Simulation summary

[HSE06+D3(BJ)] InGa2As2Sb in P3m1, (11-20) surface, 6.4 Å film: calculated smallest direct gap = 1.026 eV
[GGA-PBE] Bi2ZnO6 in P42/mnm, (001) surface, 5.0 Å thick: calculated smallest direct gap = 0.735 eV [experiment: bulk Bi2ZnO6 (P42/mnm): optical gap = 1.53 eV (diffuse reflectance)]
[r²SCAN+D3(BJ)] 1T-tin(IV) sulfide, atomically thin sheet, 3 ML: calculated smallest direct gap = 2.055 eV [experiment: bulk SnS2 (P-3m1): smallest direct gap = 2.88 eV (optical measurement)]
[LDA] NbSe2Br2 in P-1, atomically thin sheet, 1 monolayer: calculated smallest direct gap = 1.020 eV
[PBE0@PBE] cubic CsO4Cl in F-43m (remark: doubtful: the cell's symmetry or starting geometry may have kept it from a lower structure): calculated smallest direct gap = 7.986 eV
[HSE] GeSc2SeTe3 in Imm2: calculated smallest direct gap = 1.029 eV
[GGA-PBE] LiBSe2 in P3m1, (11-20) surface, 7.0 Å thick: calculated smallest direct gap = 1.451 eV
[HSE06@PBE] alpha-quartz silicon dioxide, (0001) surface, 9.1 Å thick: calculated smallest direct gap = 5.699 eV [experiment: bulk SiO2 (P42/mnm): optical gap = 8.75 eV (single crystal, 290 K, optical absorption threshold)]
[r²SCAN] Sn3S2Se4 in R3: calculated smallest direct gap = 1.142 eV
[PBE+D4] copper aluminum telluride in I-42d, (110) surface, 4.2 Å thick: calculated smallest direct gap = 1.797 eV [experiment: bulk CuAlTe2 (I-42d): band gap = 2.06 eV (approximate)]
[HSE06@PBE] ordered Cs0.5K0.5Br in P-3m1, (11-20) surface, 4.7 Å thick: calculated smallest direct gap = 5.448 eV
[rSCAN] ordered Sc0.5Al0.5N in R-3m, (11-20) surface, 9.1 Å thick: calculated smallest direct gap = 1.648 eV
[PBE0@PBE] corundum-type In2O3 in R-3c, (0001) surface, 7.4 Å film: calculated smallest direct gap = 3.556 eV [experiment: bulk In2O3 (cubic bixbyite, Ia-3): band gap = 2.7 eV (single crystal, photoemission)]
[MS2] scheelite-type RbTcO4 in I41/a: calculated smallest direct gap = 3.792 eV
[GLLB-SC] HfTiO4 in C2: calculated smallest direct gap = 5.011 eV
[MS2] boron nitride in P-6m2, atomically thin sheet, 3 ML: calculated smallest direct gap = 5.017 eV [experiment: BN (hexagonal (h-BN), P63/mmc): smallest direct gap = 6.45 eV (film, doped, 300 K, photocurrent excitation spectroscopy)]